{"compound": "CuO", "space_group": "P63mc", "method": "MACE-MPA-0 (machine-learned potential)", "remark": "doubtful: it relaxed to a cell whose proportions differ from the given one's by over 8%", "mean atomic volume [A^3/atom]": 11.5, "measured": "CuO (C2/c): volume = 9.85 Å³/atom (diffraction)"}